Simulation summary

| formula | symmetry | case | functional | remark | result | experimental value |
|---|---|---|---|---|---|---|
| Cd3ZnSe3Te | Cm | +1.5% [100] uniaxial strain, lateral dimensions fixed | r2SCAN | - | calculated band gap 0.84 eV | - |
| Ti2Si | Immm | constrained to the Ti2Ga lattice | r2SCAN | - | ρ(300 K) 34.4 micro-ohm cm | - |
| In3AlN2SbP | Cm | - | HSE06 | doubtful: it includes the strain energy of another functional's geometry | enthalpy of mixing ΔH_mix from the Cm end members In3AlN2P2 and In3AlN2Sb2 25.60 meV atom⁻¹ | - |
| ScSi2 | Cmcm | - | HSEsol | - | calculated band gap 0.00 eV | - |
| GaAlAsSb | Pmc21 | biaxial ε∥ = +0.5%, (100) plane | MVS | - | calculated minimum direct band gap 1.218 eV | - |
| V4WRu | P4/mmm | - | TPSS | - | calculated band gap 0.00 eV | - |
| In4BiSb3 | P-43m | +0.8% uniaxial strain along [001] | PBEsol | - | V/N 35.5 Å3/atom | - |
| In3Al2As5 | R3m | - | r2SCANh | - | calculated band gap 1.17 eV | - |
| TiTaP | Pmmn | - | r2SCAN | doubtful: it includes the strain energy of another functional's geometry | formation enthalpy -0.82 eV/atom | - |
| InGa2As3 | C2/m | - | r2SCAN | - | calculated minimum direct band gap 0.435 eV | - |
| AgBiOSe | P4/nmm | - | r2SCANh | - | calculated band gap 1.23 eV | band gap = 0.95 eV (powder, diffuse reflectance) |
| Sr2ZrO4 | Pbam | - | r2SCAN0+SOC | - | calculated minimum direct band gap 6.161 eV | - |
| VRuNi2 | P4/mmm | - | SOGGA | - | V/N 11.5 Å3/atom | - |
| Cd2HgZnS4 | R3m | uniaxial [1-100] strain of +3% | r2SCAN | - | lowest zone-center optical phonon frequency (negative if imaginary) 24.28 cm^-1 | - |
| BeCd2Se3 | P3m1 | - | PBEsol | - | harmonic mean of the directional hole effective masses 0.262 m_e; G_Hill 18.70 GPa; Young's modulus (Voigt–Reuss–Hill average) 50.49 GPa; second-order elastic constant C11 76.15 GPa; second-order elastic constant C12 39.73 GPa | - |
| gamma-InSe | - | strained +3.38% in shear between [1-100] and [11-20] | LDA | - | lowest zone-center optical phonon frequency (negative if imaginary) 38.97 cm^-1 | - |
| TiSeTe | C2/m | - | HSE06 | doubtful: it includes the strain energy of another functional's geometry | formation enthalpy -1.06 eV/atom | - |
| ZrMo3Ga2C2 | P3m1 | - | SevenNet-l3i5 (machine-learned potential) | without LO-TO splitting | top zone-centre optical mode 548 cm^-1 | - |
| α-O | C2/m | at 1.5 GPa | PBEsol+D3(BJ) | - | magnetic moment per atom 1.00 μ_B/atom | - |
| Cu2HgGeS2Te2 | C2 | biaxial ε∥ = +1%, (010) plane | r2SCAN | doubtful: the gap is so narrow that the bands may be crossed or inverted | calculated band gap 0.07 eV | - |
| monoclinic ZrO2 | - | - | PET-OMat-S (machine-learned potential) | - | κl,avg (300 K) 8.395 W/(m K); average κL at 300 K (isotopically pure) 8.469 W/(m K) | thermal conductivity = 7.1 W/(m K) (monoclinic, ceramic, 298 K, undoped) |
| BiP3S2Te4 | R3m | - | HSE06+D3(BJ) | doubtful: the gap is so narrow that the bands may be inverted | harmonic mean of the directional hole effective masses 0.106 m_e | - |
| Zr2CO | R-3m | - | MS0 | - | V/N 12.7 Å3/atom | - |
| CaZnGeSe4 | I-4 | - | HSE06 | - | calculated band gap 2.88 eV | - |
| chalcopyrite CuInSe2 | I-42d | uniaxial [110] strain of -1.6% | r2SCAN | without LO-TO splitting | top zone-centre optical mode 214 cm^-1 | unstrained CuInSe2 (I-42d): highest zone-centre phonon = 212 cm⁻¹ (unpolarised far-infrared reflectivity) |
| Zn3Al2 | I4/mmm | - | HSE06 | doubtful: it includes the strain energy of another functional's geometry | formation enthalpy 0.05 eV/atom | - |
| Zr2Au3 | P4/nmm | - | MS-PBEl | - | D(E) averaged from about 0.2 eV below to about 0.2 eV above EF 0.416 states/eV per atom | - |
| CdGePBi | I212121 | - | PBEsol | without LO-TO splitting | top zone-centre optical mode 319 cm^-1 | - |
| MgP2 | I4122 | constrained to the MgAs2 lattice | r2SCAN | - | mean nearest-neighbour distance 2.388 Å; mean bond length between the P site and its 4 nearest neighbours 2.467 Å | - |
| α-CdP2 | - | - | LDA | doubtful: it includes the strain energy of another functional's geometry | formation enthalpy -0.10 eV/atom | - |
| Zr6CuIn | Pm-3 | - | SCAN+rVV10 | - | V/N 20.9 Å3/atom | - |
| Cd2MnI2Cl4 | C2/m | - | rVV10 | - | formation enthalpy -1.12 eV/atom | - |